CeIrCoO6 [P312, No. 149] by DFT-LDA => magnetization M 0.21 Bohr magnetons per atom
La2FeAlO6 [I4/m, No. 87], under biaxial strain of -1.5% in the (001) plane by DFT (PBEsol) (remark: not the ground state; doubtful: two programs disagree under PBEsol) => magnetization M 0.50 Bohr magnetons per atom
Mn2CoGa [F-43m, No. 216], under biaxial strain of +1.6% in the (111) plane by WC => magnetization M 1.78 Bohr magnetons per atom [lab value: unstrained Mn2CoGa (F-43m): saturation moment per atom = 0.495 μB (polycrystal, 5 K, SQUID)]
Ti2PdFeZn2In2 [P-4m2] by r²SCAN+rVV10 (remark: doubtful) => magnetization M 0.13 Bohr magnetons per atom